Simulation summary

- Cd5BeS3Se3 (space group P3m1), Cl substituting for S (site 1 of 3), 1 in 12: r2SCAN lattice constant a 4.137 Å, lattice constant c 20.59 Å, mean distance from the doped site to its 4 nearest neighbours 2.751 Å, change in volume per atom 1.210 %
- Zn2Hg3BeS6 (space group Cm, No. 8): r2SCAN lattice constant a 20.71 Å, lattice constant b 3.913 Å, lattice constant c 6.806 Å, β of the conventional cell 109.0 °
- PbSi3C4 (space group P3m1, No. 156): PBEsol lattice constant a 3.230 Å, lattice constant c 10.72 Å
- Ge5Si3 (space group P3m1, No. 156), substitutional arsenic on the germanium site (site 5 of 5), 1 of 20 replaced: PBE lattice constant a 4.002 Å, lattice constant c 13.05 Å, mean distance from the doped site to its 4 nearest neighbours 2.505 Å, change in volume per atom 0.538 %
- cubic BaPbO3 (space group Pm-3m): PBEsol lattice constant a 4.293 Å, density 8.239 g/cm³, mean distance to the nearest neighbour 2.324 Å, mean distance from Pb to its 6 nearest neighbours 2.146 Å; vs measured: a = 4.273 Å (cubic perovskite), density = 8.3 g/cm³ (perovskite)
- HCdOCl (space group P6_3mc, No. 186), substitutional aluminum on the cadmium site, 1 of 8 replaced: PBEsol lattice constant a 3.633 Å, lattice constant c 10.25 Å, mean distance from the doped site to its 3 nearest neighbours 1.887 Å, change in volume per atom -1.285 %
- CsCl-type CoHf: PBEsol lattice constant a 3.112 Å, density 13.08 g/cm³, mean distance to the nearest neighbour 2.695 Å, shortest distance between two atoms 2.695 Å; vs measured: a = 3.165 Å (primitive cubic, powder, mechanically alloyed)
- Hf5Ge3 (space group P63/mcm), Al substituting for Ge, 16.7% Al: PBE lattice constant a 8.017 Å, lattice constant c 5.587 Å, mean distance from the doped site to its 11 nearest neighbours 2.946 Å, change in volume per atom 0.796 %
- GaInZn3O6 (space group R3m, No. 160), substitutional cadmium on the indium site, 1 of 4 replaced: PBEsol lattice constant a 3.289 Å, lattice constant c 41.48 Å, mean distance from the doped site to its 6 nearest neighbours 2.252 Å, change in volume per atom 0.222 %
- WMoGe2Si2 (space group P4mm): PBE lattice constant a 3.281 Å, lattice constant c 8.087 Å, density 9.177 g/cm³, mean distance to the nearest neighbour 2.645 Å, shortest distance between two atoms 2.633 Å
- SiSn (space group P3m1): PBEsol lattice constant a 4.240 Å, lattice constant c 10.36 Å, density 4.534 g/cm³, mean distance to the nearest neighbour 2.512 Å, shortest distance between two atoms other than H 2.343 Å
- Nb2C (space group P-3m1): PBEsol lattice constant a 3.108 Å, lattice constant c 4.947 Å, density 7.940 g/cm³, mean distance to the nearest neighbour 2.179 Å, shortest distance between two atoms 2.179 Å; vs measured: a = 3.122, c = 4.964 Å (Mo2C type), density = 7.85 g/cm³ (Mo2C type, x-ray)
- Ge2BiSb3Te8 (space group P1): PBEsol lattice constant a 4.208 Å, lattice constant b 7.341 Å, lattice constant c 13.50 Å
- PdPtSi (space group I-4m2, No. 119): r2SCAN lattice constant a 4.046 Å, lattice constant c 5.636 Å, density 11.86 g/cm³, mean distance to the nearest neighbour 2.465 Å, shortest distance between two atoms 2.465 Å
- CuTi2 (space group I4/mmm, No. 139): r2SCAN lattice constant a 2.926 Å, lattice constant c 10.68 Å; vs measured: a = 2.944, c = 10.786 Å
- AlInNSb (space group R3m, No. 160): LDA lattice constant a 3.836 Å, lattice constant c 19.63 Å